First-principles data

[LAK] tetragonal NaAgO (space group I4/mmm, tetragonal), initial space group I-4m2: calculated direct gap E_g,dir = 1.849 eV
[revTPSS] cubic double perovskite Ba2CaMoO6: average volume per atom = 14.9 Å³ per atom; vs experiment: volume 14.71 Å³/atom (diffraction)
[DFT (PBE)] hexagonal MgCdSe2 (space group P6_3mc, hexagonal), fixed MgZnSe2 cell: mean nearest-neighbour (NN) spacing = 2.520 Å, ⟨d_NN⟩ (Cd site, 4-fold coordination) = 2.581 Å
[PBE+D3(BJ)] NbWTa2Se8 (space group P3m1), at 6 GPa: a-axis length = 3.318 Å, c = 24.15 Å, ρ = 9.164 g/cm^3, mean nearest-neighbour (NN) spacing = 2.553 Å, ⟨d_NN⟩ (Ta site, 6-fold coordination) = 2.562 Å
[DFT (r2SCAN)] NiGe2 (space group Cmce), +2% biaxial strain in the (001) plane, other dimensions held (remark: doubtful): elastic strain energy = 9.668 meV/atom
[DFT (PBEsol)] monoclinic CrMoAl8 (space group C2/m, monoclinic): total magnetic moment per atom = 0.07 μB/atom
[rigid-ion Morse (force field)] tetragonal Zn4SnSiO8 (space group I-4, tetragonal): arithmetic mean of the Voigt and Reuss shear moduli = 33.05 GPa, Young's modulus (Voigt–Reuss–Hill average) = 90.87 GPa, elastic constant C11 = 139.2 GPa, elastic constant C12 = 100.2 GPa, elastic constant C13 = 115.2 GPa, elastic constant C33 = 163.9 GPa
[DFT (PBEsol)] orthorhombic lithium chromium titanate (space group Imma, orthorhombic): total magnetic moment per atom = 0.00 μB/atom
[DFT (PBE)] rock-salt lanthanum arsenide, +1% [110] uniaxial strain (remark: doubtful): D(E) averaged from about 0.2 eV below to about 0.2 eV above E_F = 0.102 states/eV per atom
[MACE-MPA-0 (machine-learned potential)] monoclinic YBiH2O4 (space group Pm, monoclinic): arithmetic mean of the Voigt and Reuss shear moduli = 39.17 GPa, Young's modulus (Voigt–Reuss–Hill average) = 102.8 GPa, Poisson's ratio (Voigt–Reuss–Hill average) = 0.312, polycrystalline longitudinal elastic wave velocity v_l = 4.811 km s⁻¹, isotropic aggregate V_S = 2.516 km s⁻¹, Debye temperature from elastic wave velocities = 363.9 K
[DFT (PBE)] FeNiSi2 (space group P21), -4.5% biaxial strain in the (001) plane: a-axis length = 4.254 Å, lattice constant b = 4.274 Å, c = 4.663 Å, ρ = 6.689 g/cm^3, mean nearest-neighbour (NN) spacing = 2.254 Å, minimum first-shell coordination distance d_min of Fe = 2.239 Å
[SCAN] tetragonal Sr2RuSnO6 (space group P4/mmm, tetragonal) (remark: doubtful: it includes the strain energy of another functional's geometry): formation energy per atom = -2.23 eV per atom